DFT-r2SCAN run on Sr2CdPBi (No. 11) finished: volume = 33.2 Å³ per atom
TASK run on Fe3InCd2 (No. 123) finished: density of states within about 0.2 eV of the Fermi level = 0.465 states/eV per atom, spin polarisation near the Fermi level = -53.57 %, largest spin moment on one atom = 3.128 μB
DFT-r2SCAN run on Pt7Pd (No. 225) finished: density of states within about 0.2 eV of the Fermi level = 1.827 states/eV per atom
SCAN run on tungsten digermanide (WGe2) (No. 180) finished: volume = 14.8 Å³ per atom
DFT-r2SCAN run on CoPdAu2Sn4 (C2/m), -0.8% biaxial strain in the (100) plane finished: longest distance from Au to its first shell of neighbours = 2.913 Å, strain normal to the (100) plane = 0.642 %
DFT-HSE06 run on FeIn4 (No. 229) finished: formation energy = 0.32 eV per atom
AM05 run on Cu2AuIn (No. 123) finished: volume = 15.1 Å³ per atom
DFT-PBEsol run on VRuCoPd (No. 47) finished: bulk modulus = 268 GPa
r²SCAN+D4 run on C4OS5 (No. 7) finished: hole mass (harmonic mean over directions) = 1.925 m_e
r²SCAN+D3(BJ)-ATM run on C14H16N2O6 (P-1) finished: volume = 8.6 Å³ per atom [experiment: volume 9.51 Å³/atom (298 K, diffraction)]
DFT-PBEsol run on La6IrO12 (No. 148), under biaxial strain of +2% in the (0001) plane finished: volume = 16.0 Å³ per atom
DFT-r2SCAN run on ScCrC2 (No. 129) finished: bulk modulus = 208 GPa
AM05 run on In5NSb4 (No. 160) finished: volume = 30.9 Å³ per atom
DFT-r2SCAN run on K2TlAs (Amm2) finished: bulk modulus = 18 GPa
rev-vdW-DF2 run on HfSn2S2Se4 (No. 8), +2.4% strain applied along the [010] axis finished: energy relative to the unstrained cell = 4.252 meV/atom, uniaxial stress, positive in tension = 2.240 GPa
sX-LDA run on BaSnO2 (No. 59) finished: onset of strong absorption (10 per μm) = 1.816 eV, reflectance at 589 nm = 16.00 %, refractive index at 589 nm = 1.811, extinction coefficient at 589 nm = 0.850, refractive index at 193 nm = 1.982, extinction coefficient at 193 nm = 1.035
PBEsol+D3(BJ) run on Ag7Ga2 (No. 164), +2% strain applied along the [0001] axis (remark: doubtful) finished: energy relative to the unstrained cell = 2.051 meV/atom
PET-OMat-S (machine-learned potential) run on LaYMn4Si4 (No. 65) (remark: without LO-TO splitting) finished: highest zone-center phonon frequency = 376 cm⁻¹
r²SCAN+D3(BJ) run on C3S8 (No. 2) finished: lowest optical phonon at the zone centre (negative if imaginary) = 37.92 cm⁻¹
DFT-r2SCAN run on Au2PSe (R-3m) finished: density of states within about 0.2 eV of the Fermi level = 0.427 states/eV per atom, mean Fermi velocity = 8.377 10⁵ m/s
DFT-r2SCAN run on Pd4Cd5 (No. 12) finished: mean distance from the Cd site to its 12 nearest neighbours = 2.918 Å
DFT-PBEsol run on VRuCoPt (No. 47) finished: formation energy = -0.31 eV per atom
MS1 run on U2Zr (No. 191) finished: density of states within about 0.2 eV of the Fermi level = 1.891 states/eV per atom, mean Fermi velocity = 2.127 10⁵ m/s
DFT-PBEsol run on SiGe2N4 (No. 11) finished: hole mass (harmonic mean over directions) = 1.352 m_e
PET-OMAD-S+D3(BJ) (machine-learned potential) run on CaGaAlSe2TeS (P1) finished: lowest optical phonon at the zone centre (negative if imaginary) = 47.10 cm⁻¹
DFT (LDA) run on VPb (No. 198) finished: volume = 18.2 Å³ per atom
DFT-r2SCAN run on Fr2TeCl6 (No. 225), under biaxial strain of +1.6% in the (110) plane (remark: doubtful) finished: hole mass (harmonic mean over directions) = 2.498 m_e
DSH run on C4H4N6S2 (C2/c), at 4 GPa finished: calculated band gap = 5.99 eV
mBJ run on Li5HF4 (No. 166) finished: hole mass (harmonic mean over directions) = 2.872 m_e
DFT-PBEsol run on ScSbSTe2 (No. 8) finished: density of states within about 0.2 eV of the Fermi level = 0.223 states/eV per atom
v2-sregTM run on FeCo2Rh (C2/m) finished: net magnetic moment = 1.73 μB per atom
DFT-HSE06 run on Ti2Fe2Ir2SnAl (No. 115) finished: density of states within about 0.2 eV of the Fermi level = 0.112 states/eV per atom, spin polarisation near the Fermi level = 96.42 %, largest spin moment on one atom = 1.088 μB